Computed values

Calculations on Bi4Ti3O12 (Fmm2) with PBE yield a calculated density of 7.49 g/cm³, a formation energy with respect to competing phases of 22 meV/atom and an atomization energy per atom of 5.42 eV per atom. Experiment gives Bi4Ti3O12 (Fmm2) a density of 7.85 g/cm³.
With G₀W₀@r2SCAN, we obtain for apatite-type Pb5(AsO4)3Cl a theoretical difference between the direct and fundamental G0W0 band gaps without excitonic effects of 0.27 eV.
With r2SCAN, we obtain for CuAs2Cl (C2/m) a mean atomic volume of 22.7 A^3/atom.
With r2SCAN, we obtain for Li3Ni2SbO6 (C2/m) a maximum magnetic moment on an individual atom of 1.63 Bohr magnetons, a Js of 0.00 T and an energy change from FM to the most stable non-FM ordering of -2.8 meV per magnetic atom. In the lab, it shows an ordered moment of 1.62 μB (for Ni, at a low temperature, by neutron diffraction, on a powder).
Calculations on Tl2PbHfS4 (P2/m) with HSE06 yield a theoretical minimum vertical gap between the valence and conduction bands of 1.10 eV.
With r2SCAN, we obtain for MnRuSi (P-62m) a mean atomic volume of 13.4 A^3/atom.
Calculations on CaCo2B2 (I4/mmm) with a calculation of the electrons' pair interaction (RPA screening on LDA's bands, with Morel-Anderson retardation) yield a Morel–Anderson pseudopotential for 25 meV phonons of 0.04.
Calculations on FeZrCl6 (P-31c) with r2SCAN+rVV10 yield a net magnetization of 0.00 μB per atom.
With r2SCAN, we obtain for Cs3Fe4S6 (P-1) a calculated density of 3.72 g/cm³, a formation energy with respect to competing phases of 13 meV/atom and an atomization energy per atom of 3.95 eV per atom.
Calculations on rhombohedral CoZrF6 (R-3) with r2SCAN+U yield an enthalpy of formation of -3.40 eV per atom.
With DD-r2SCANH with spin-orbit coupling, we obtain for tolovkite (IrSbS) (P213) a theoretical energy band gap of 1.94 eV.
Calculations on CdGeN2 (I-42d) with an optimally tuned hybrid (PBE-based, with a spin-orbit correction) yield a theoretical Eg^dir − Eg (optimally tuned hybrid) of 0.00 eV.
With r2SCAN, we obtain for NiMnS2 (P6_3mc) a maximum magnetic moment on an individual atom of 4.17 Bohr magnetons, a Js of 0.57 T and an energy change from FM to the most stable non-FM ordering of 50 meV per magnetic atom.
With HSE06, we obtain for Tl3CdF5 (P4/nmm) a theoretical energy band gap of 3.63 eV.
Calculations on Sc2NiSi2 (Immm) with PBE yield a calculated density of 4.17 g/cm³, a formation energy with respect to competing phases of 68 meV/atom, an atomization energy per atom of 5.23 eV per atom and a DOS at EF of 0.91 per eV per atom.
Calculations on InBi (P6/mmm) with r2SCAN yield a mean atomic volume of 30.1 A^3/atom. As measured, InBi (P4/nmm) has a volume of 29.88 Å³/atom (diffraction).